Simulation summary

formula; space group; case; functional; remark; result; experiment
GaAlN2; P3m1; (11-20) surface, 6.3 Å film; PBE+D3; doubtful: it includes the strain energy of another functional's geometry; γ_surf 2.2 J m⁻²; -
4H-ZnS; P63mc; (11-20) surface, 5.7 Å film; PBEsol; -; γ_surf 0.5 J m⁻²; -
NiPtGeSi; Pmn2_1; Ga_Pt, 1/8 substitution; PBEsol; -; "a-axis length 3.515 angstrom; unit cell dimension b 5.555 angstrom; c 5.796 angstrom; mean distance between the dopant and its 10 nearest neighbours 2.635 angstrom; relative variation of the volume per atom 0.497 %"; -
In3PAs2; Imm2; -; PET-OMat-S (machine-learned potential); -; "polycrystalline transverse sound velocity 2.331 km/s; elastic-constant Debye temperature TD 252.7 K"; -
(100) TiHfCSi surface; Pmn2_1; thickness t = 7.6 Å; PBEsol; -; "mean nearest-neighbour distance 2.117 angstrom; extent of the slab's atomic coordinates along the surface normal 5.896 angstrom; shortest interatomic distance d_min 1.930 angstrom"; -
FeCuI4; P2/m; -; LDA; doubtful: it includes the strain energy of another functional's geometry; E_form -0.4 eV atom⁻¹; -
(110) Al5Ni2IrRu2 surface; P4mm; thickness t = 6.3 Å; PBEsol; -; density of states N(E) averaged over approximately EF ± 0.2 eV 0.618 states/eV per atom; -
BaCu2As2; -; (101) film, about 8 Å thick (on the ordered crystal's own axes), with Bi for the outermost As; optB88-vdW; -; density of states N(E) averaged over approximately EF ± 0.2 eV 0.599 states/eV per atom; -
ReWMoTiS8; Pmm2; -; PET-OMAD-S (machine-learned potential); doubtful: it includes the strain energy of another functional's geometry; mixing energy relative to TiMo2ReS8 and TiW2ReS8 in the Pmm2 structure 0.940 meV/atom; -
SbVS4; P-6m2; -; PBE+D3(BJ); -; "a-axis length 3.343 angstrom; c 11.93 angstrom"; -
Ga2InPAs2; P3m1; Cd_In, 1/4 substitution; SevenNet-0 (machine-learned potential); -; substitutional energy 0.4 eV; -
rock-salt tin selenide; -; -; AM05; -; volume 26 Å^3/atom; volume 27.27 Å³/atom (diffraction)
CoP; Pnma; (100) surface, 10.0 Å film; vdW-DF2; -; density of states N(E) averaged over approximately EF ± 0.2 eV 0.729 states/eV per atom; -
SbNbN2Cl2; R3m; two-dimensional crystal, 1L; PBE+D3(BJ); -; cleavage energy 0.3 J m⁻²; -
InSbTe3; -; two-dimensional crystal; r2SCAN; -; ionization energy 5.1 eV; -
Nb2Ta4O15; Cm; -; r2SCAN; -; "mean bond length at the Ta site for 5-fold coordination 1.979 angstrom; mean bond length at the Nb site for 5-fold coordination 1.978 angstrom"; -